DFT results

Sn3ZnO4 (Amm2, #38), sheet, 2 monolayers by r²SCAN+D3(BJ) → calculated band gap 1.54 eV
Sr5SSe4 (I4/mmm) by HISS → calculated band gap 3.49 eV
(0 1 0) Ba2ZnAl2 surface (Immm, #71), 10.3 Å thin film by EV93 → calculated band gap 0.00 eV
Ti6Bi2N (P-3m1), (0001) surface, 14.4 Å film by r²SCAN+rVV10+SOC → calculated band gap 0.00 eV
RuCo3Ni3Zn (Fmm2, #42) by DFT (PBEsol) → calculated band gap 0.00 eV
(1 0 0) LaZrCu surface (Cmcm, #63), 10.1 Å thin film by vdW-DF → calculated band gap 0.00 eV
(0 0 1) SnGe2 surface (Imma, #74), 12.0-Å-thick slab passivated with hydrogen by HSE06 hybrid DFT → calculated band gap 0.68 eV
(0 1 0) SrY2Ni4Ga2 surface (C2/m, #12), 4.1 Å thin film by r2SCAN meta-GGA → calculated band gap 0.00 eV
Sc3Ga2N5 (Immm) by DFT-LDA → calculated band gap 0.73 eV
(11-20) Mg3La2Zn3 surface (R3m, #160), 7.5 Å thin film by WC → calculated band gap 0.00 eV
Ba3Ag5, (110) film, approximately 9 Å thick, with La on the outermost Ba sites by HSE06 hybrid DFT → calculated band gap 0.00 eV
(1 1 0) ScIrCoSn surface (F-43m, #216), 6.7 Å thin film by HSE06 hybrid DFT → calculated band gap 0.00 eV
(1 0 0) Fe2Pd8Sb surface (C2/m, #12), 20.0 Å thin film by HSE06 hybrid DFT → calculated band gap 0.00 eV
HfTi2VSe8 (P2/m, #10), sheet, 2 monolayers by HISS → calculated band gap 0.00 eV
MoIrAl, (001) film, film thickness ca. 11 Å, Miller–Bravais indices {10-10} in the hexagonal parent, Ru substitution at the outermost Al positions by HSE06 hybrid DFT → calculated band gap 0.00 eV
Hf3N4 (trihafnium tetranitride) (R-3m, #166), (11-20) surface, 6.8 Å thin film by DFT (PBEsol) → calculated band gap 1.36 eV [experiment: bulk Hf3N4 (cubic (c-Hf3N4), I-43d): band gap 1.8 eV]
SrScSn (P4/nmm, #129) by HSE06 hybrid DFT → calculated band gap 0.00 eV
NiRe2O8 (nickel(II) perrhenate) (P-3m1, #164) by HISS → calculated band gap 5.73 eV
Li2O (P42/mnm), (101) surface, 10.0 Å film by HSE06 hybrid DFT → calculated band gap 4.12 eV [experiment: bulk Li2O (Fm-3m): band gap 8.0 eV (single crystal)]
(1 0 1) Ti2VGe2 surface (P4/mbm, #127), 10.8 Å thin film by HSE06 hybrid DFT → calculated band gap 0.00 eV
(1 0 1) CrAl surface (P4/nmm, #129), 10.6 Å thin film by DFT (PBEsol) → calculated band gap 0.00 eV
Li2H6PtO6 (P-3, #147) by DFT-LDA → calculated band gap 2.61 eV
Sr6Co2C6P5N (Pm, #6) by evGW0@PBEsol → calculated band gap 1.19 eV
Ta3V2Pd (Cmmm, #65) by optPBE-vdW → calculated band gap 0.00 eV
MgCdSn8Te10 (P4/m, #83) by DFT-LDA → calculated band gap 0.00 eV
PdSeO3 (P21/m) by rev-vdW-DF2 → calculated band gap 1.02 eV [experiment: PdSeO3 (P21/m): optical gap 2.71 eV (nanostructure, 2 layers, UV-vis absorption)]
Nb6CuAs2 (P-62m) by r2SCAN meta-GGA → calculated band gap 0.00 eV
CsPSSe2 (Immm), (110) surface, 17.0 Å film by DFT (PBEsol) → calculated band gap 1.31 eV
(1 0 1) Ti4CoBi2 surface (I4/mcm, #140), 6.5 Å thin film by PBEsol+DMFT → calculated band gap 0.00 eV
(1 0 1) RuNi8 surface (I4/mmm, #139), 12.7 Å thin film by r2SCAN meta-GGA → calculated band gap 0.00 eV
Zn5S3Se2 (Imm2) by HSE06 hybrid DFT → calculated band gap 2.88 eV
Ba3PbO4 (P4mm, #99) by HSE06+D3 → calculated band gap 3.13 eV